crystal, symmetry, case, theory, theoretical E_gap [eV], measured
Al2PAs, R3m, "(11-20) surface, 3.9 Å film", HSE03, 2.6, -
YCuZn2, Fm-3m, -, GGA-PBE, 0.0, -
WSeS, C2/m, "sheet, 4 layers", HSE06@PBE, 1.6, "WSeS (P3m1): optical gap = 1.84 eV (film, 1 layer, photoluminescence band centre)"
GaAl5P2As4(0 1 0), Cm, 18.0 Å slab, HSE06@PBE, 1.7, -